compound, symmetry, case, functional, remark, result, expt.
rhombohedral strontium hexafluoroplumbate(IV), "R3̄, No. 148", -, GAM, -, E_f -2.76 eV atom⁻¹, -
tetragonal barium lead aluminum sulfide (BaPbAl₄S₈), "P422, No. 89", -1.5% biaxial strain in the (100) plane, HSE06, -, theoretical minimum direct energy gap 4.218 eV; E_strain 3.437 meV atom⁻¹; average in-plane stress (σxx + σyy)/2 (tensile > 0) -1.427 GPa, -
stannite copper manganese tin sulfide, -, "+1% uniaxial strain along [001], other dimensions held", PBEsol, -, ⟨dNN⟩ 2.314 Å; shortest bond length from Cu to its first coordination sphere 2.282 Å; longest Cu–X distance (X = first-shell neighbor) 2.282 Å, -
rhombohedral germanium monophosphide, "R3̄m, No. 166", -, r2SCAN+rVV10, -, DOS within ~0.2 eV of EF 0.033 states/eV per atom, -
trigonal Mg-Co-Ag compound Mg₆Co₂Ag, "P3̄m1, No. 164", -, optB86b-vdW, -, DOS within ~0.2 eV of EF 0.708 states/eV per atom; spin polarization near the Fermi level -24.30 %; largest single-site spin moment (m_max) 0.712 μB, -
Cu3NbS3Se, R3m, -, PBEsol, -, mean atomic volume 20.4 A^3/atom, -
tetragonal CuAgPb₂S₂F₂, "P4̄m2, No. 115", -, SevenNet-0 (machine-learned potential), -, mean atomic volume 18.5 A^3/atom, -
orthorhombic ordered InP₀.₂Sb₀.₈, "Cmmm, No. 65", -, LDA, -, DOS within ~0.2 eV of EF 0.506 states/eV per atom, -
tetragonal Mg-Pd-Pt compound Mg₅Pd₄Pt, "P4/mmm, No. 123", -, r²SCAN, -, a-axis length 3.041 Å; unit-cell edge length c 16.86 Å; ρ_calc 7.910 g/cc; ⟨dNN⟩ 2.726 Å; shortest bond length from Pd to its first coordination sphere 2.725 Å; longest Pd–X distance (X = first-shell neighbor) 3.375 Å, -
triclinic C₂₀H₁₆Br₂, "P1̄, No. 2", at 1.5 GPa, rVV10, -, conduction-band effective mass 1.36 m₀, -
orthorhombic hafnium aluminum phosphide (Hf₃AlP), "Cmcm, No. 63", -, PBEsol, -, E_f -0.67 eV atom⁻¹, -
trigonal ruthenium cobalt nickel germanide (RuCo₂NiGe₂), "P3m1, No. 156", -, HSE06, doubtful, mean atomic volume 12.7 A^3/atom, -
orthorhombic MoTi₄GeSi₂, "Imm2, No. 44", -, PBEsol, -, DOS within ~0.4 eV of EF 0.682 states/eV per atom, -
NaBiS2, I41/amd, +1% uniaxial strain along [110], PBEsol, -, avg. transverse strain εT -0.325 %, -
trigonal silver aluminum gallium sulfide (Ag₃AlGa₂S₆), "P31c, No. 159", "+2.4% uniaxial strain along [11-20], other dimensions held", PBEsol, -, E_strain 3.360 meV atom⁻¹; longitudinal stress in uniaxial tension (+) or compression (−) 2.451 GPa, -
Heusler MnCo2Si, Fm-3m, +2% biaxial strain in the (111) plane, LDA, -, mean atomic volume 10.7 A^3/atom, unstrained MnCo2Si (Fm-3m): volume = 11.09 Å³/atom (diffraction)
tetragonal Ba-Sr-Pd compound BaSr₃Pd, "I4mm, No. 107", -, WC, -, E_f -0.28 eV atom⁻¹, -
tetragonal Co-Pt-Ni compound Co₅PtNi₂, "I4/mmm, No. 139", -, AM05, -, magnetic moment per atom 1.26 μB/atom, -
trigonal WVSi₂C₄, "P3m1, No. 156", on the lattice of NbWSi2C4, r2SCAN-L, -, DOS within ~0.2 eV of EF 0.334 states/eV per atom, -
monoclinic indium gallium aluminum antimonide (In₃GaAl₂Sb₆), "Cm, No. 8", Cm order with 50% unlike pairs, PBEsol, -, mean atomic volume 31.7 A^3/atom, -
SnGeSe2, R-3m, +1% uniaxial strain along [11-20], mBEEF, -, mean atomic volume 24.7 A^3/atom, -
orthorhombic ruthenium tetraphosphide, "C222₁, No. 20", -, r2SCAN+rVV10, -, conduction-band effective mass 0.33 m₀, -
monoclinic MgCa₅Te₅S, "Cm, No. 8", -, PET-OMat-S+D3(BJ) (machine-learned potential), -, E_f -1.62 eV atom⁻¹, -
tetragonal W-V compound WV₄, "I4/m, No. 87", -, HSE06, -, DOS within ~0.2 eV of EF 0.986 states/eV per atom, -